First-principles data

Crystal & Symmetry & Case & expt. & Theory & Result \\
\hline
trigonal TiCrN2 & P-3m1 & - & - & PBEsol & unit cell dimension a 2.955 Å; cell parameter along the c axis 14.10 Å; crystal density 5.975 g cm⁻³; mean nearest-neighbour distance 2.058 Å; shortest bond length from Ti to its first coordination sphere 2.082 Å; largest Ti–ligand distance in the first coordination shell 2.102 Å \\
tetragonal VWO5 & I4mm & under an applied pressure of 20 GPa & - & PBEsol & unit cell dimension a 5.059 Å; cell parameter along the c axis 7.740 Å; crystal density 5.278 g cm⁻³; mean nearest-neighbour distance 1.743 Å; mean distance between the vanadium site and the 5 closest atoms 1.755 Å \\
tetragonal HfZrO4 & P-4m2 & (001) biaxial strain, ε = +1.5% & - & PBEsol & unit cell dimension a 3.623 Å; cell parameter along the c axis 5.124 Å; crystal density 8.240 g cm⁻³; mean nearest-neighbour distance 2.081 Å; shortest bond length from Hf to its first coordination sphere 2.076 Å; largest Hf–ligand distance in the first coordination shell 2.076 Å \\
rutile NiF2 & - & - & a = 4.65, c = 3.084 Å (diffraction), density = 4.72 g/cm³ (pycnometry in benzene) & PBE & unit cell dimension a 4.720 Å; cell parameter along the c axis 3.095 Å; crystal density 4.656 g cm⁻³; mean nearest-neighbour distance 2.024 Å \\
TiAl2 & Cmmm & -1.5% biaxial strain in the (001) plane & TiAl2 (Cmmm): a = 3.959, b = 12.094, c = 4.032 Å (diffraction, on the paper's own axes); unstrained TiAl2 (I41/amd): density = 3.512 g/cm³ (X-ray density) & PBEsol & unit cell dimension a 3.844 Å; unit-cell parameter b 11.87 Å; cell parameter along the c axis 4.013 Å; crystal density 3.693 g cm⁻³; mean nearest-neighbour distance 2.683 Å; shortest bond length from Ti to its first coordination sphere 2.677 Å \\
hexagonal La7Ni3 & P63mc & - & a = 10.143, c = 6.468 Å (polycrystal, 295 K, powder X-ray diffraction) & PBEsol & unit cell dimension a 9.885 Å; cell parameter along the c axis 6.320 Å; crystal density 7.131 g cm⁻³; mean nearest-neighbour distance 2.821 Å; shortest bond length from La to its first coordination sphere 2.797 Å; largest La–ligand distance in the first coordination shell 3.046 Å \\
1T-RhTe2 & P-3m1 & +1.2% biaxial strain in the (0001) plane & unstrained RhTe2 (CdI2 type, high-temperature, P-3m1): a = 3.92, c = 5.41 Å; unstrained RhTe2 (P-3m1): density = 8.26 g/cm³ (X-ray density) & PBEsol & unit cell dimension a 3.954 Å; cell parameter along the c axis 5.231 Å; crystal density 8.395 g cm⁻³; mean nearest-neighbour distance 2.643 Å; shortest bond length from Rh to its first coordination sphere 2.643 Å; largest Rh–ligand distance in the first coordination shell 2.643 Å \\
monoclinic PdTeSe & P21/c & +0.8% [001] uniaxial strain & - & PBE & unit cell dimension a 6.673 Å; unit-cell parameter b 6.361 Å; cell parameter along the c axis 6.549 Å; crystal density 7.479 g cm⁻³; mean nearest-neighbour distance 2.599 Å; shortest bond length from Te to its first coordination sphere 2.688 Å \\
orthorhombic Ni2GeSi & Pmc21 & +2% [001] uniaxial strain & - & PBE & unit cell dimension a 3.378 Å; unit-cell parameter b 5.734 Å; cell parameter along the c axis 5.399 Å; crystal density 6.926 g cm⁻³; mean nearest-neighbour distance 2.327 Å; shortest bond length from Si to its first coordination sphere 2.299 Å \\
Sn2SeCTe5 & P3m1 & - & - & rev-vdW-DF2 & unit cell dimension a 4.119 Å; cell parameter along the c axis 17.02 Å; crystal density 6.417 g cm⁻³; mean nearest-neighbour distance 2.856 Å \\
rhombohedral Ti6NbN7 & R-3m & under an applied pressure of 6 GPa & - & PBE & unit cell dimension a 2.994 Å; cell parameter along the c axis 51.69 Å; crystal density 5.934 g cm⁻³; mean nearest-neighbour distance 2.114 Å; shortest bond length from N to its first coordination sphere 2.097 Å; largest N–ligand distance in the first coordination shell 2.195 Å \\
MgZnO2 & P3m1 & -1% uniaxial strain along [0001] & - & PBEsol & unit cell dimension a 3.275 Å; cell parameter along the c axis 15.26 Å; crystal density 4.274 g cm⁻³; mean nearest-neighbour distance 1.972 Å; shortest bond length from Mg to its first coordination sphere 1.961 Å; largest Mg–ligand distance in the first coordination shell 1.987 Å \\